Simulation summary

formula, symmetry, case, theory, remark, calculated Eg [eV], lab value
Cu2HgGeS2Te2, C2, "+2% biaxial strain in the (010) plane, other dimensions held", HSE06, -, 0.65, -
cubic Ni₄PdPt, #216, -, HISS, -, 0.00, -
orthorhombic As₂CaSrZn, #36, -, BEEF-vdW, -, 0.76, -
trigonal CaCo₂O₆, #162, +0.75% uniaxial strain along [11-20], HSE06, "doubtful: the cells may be in different spin or electronic states, so their differences needn't come from the stated change", 0.00, -
tetragonal La₂Pt, #140, on the lattice of La2Ni, r²SCAN, -, 0.00, -
trigonal ordered Ge₀.₄₃₇₅Si₀.₅₆₂₅, #156, -, HSE12s, -, 0.82, -
hexagonal PtSiTi, #189, -, MS1, -, 0.00, -
tetragonal I₄In₂Se, #139, -, rev-vdW-DF2, -, 0.50, -
monoclinic AgAlS₃SeZn₂, #8, -, evGW0@PBEsol, -, 2.95, -
rhombohedral MnTa₂W₃, #166, on the lattice of Ta2V3Mn, WC, -, 0.00, -
monoclinic La₃O₁₂Si₂Y₂, #12, -, BEEF-vdW, -, 0.00, -
monoclinic GePd₅, #12, on the lattice of Ni5Ge, HSE06, -, 0.00, -
cubic InOY₃, #221, on the lattice of Y3AlO, WC, -, 0.00, -
orthorhombic BCrV, #46, -, LAK, -, 0.00, -
SnCl2, C2/m, -, RS-DDH+SOC, -, 3.18, SnCl2 (Pnma): band gap = 3.9 eV
SrNiRuGe2, I-4m2, +3% biaxial strain in the (001) plane, HSE06, -, 0.00, -
cubic AlBa₂O₆Ru, #225, +3% shear strain between [110] and [001], rev-vdW-DF2, not the ground state, 0.00, -
monoclinic GeSSe, #11, -, HSE06, -, 0.51, -
trigonal CdO₆SiTe, #149, -, r²SCAN0, -, 5.80, -
AuCuAl, P3m1, -, HSEsol, -, 0.00, -
orthorhombic ordered YCo₂Al₀.₅Ga₁.₅, #38, -, HSE06, -, 0.00, -
tetragonal ordered CuIn₀.₅Al₀.₅S₂, #121, -, PBE0, -, 2.49, -
tetragonal ordered Ge₀.₅Si₀.₅O₂, #82, on the lattice of SnSiO4, HSE06, -, 6.21, -
Ti4PtS5Se5, P3m1, -, sX-LDA, -, 0.00, -
trigonal Au₂NaTe₂Tl, #164, -, rSCAN, -, 0.00, -
tetragonal AlAsIn₂P₂, #119, at 3 GPa, r²SCAN, -, 1.60, -
tetragonal ordered Zr₀.₂₅Ti₀.₇₅C, #139, -, PBEsol+DMFT, -, 0.00, -
orthorhombic CN₃Ti₂W₂, #25, -, HSE06, -, 0.00, -
orthorhombic Br₃CsK₂, #71, at 2 GPa, GW (G₀W₀@HSE06), -, 7.35, -
orthorhombic BN, #42, +3% shear strain between [100] and [010], evGW0@r²SCAN, -, 5.32, "unstrained BN (hexagonal layered, P63/mmc): band gap = 6.08 eV (two-photon excitation spectroscopy)"
monoclinic ordered Al₀.₅In₀.₅P₀.₅Sb₀.₅, #8, -, r²SCAN, -, 1.01, -
2H-NbS2, P63/mmc, +2.4% biaxial strain in the (0001) plane, HSE06+D3(BJ), -, 0.00, "unstrained NbS2 (2H, P63/mmc): band gap = 0 eV (a metal, no gap)"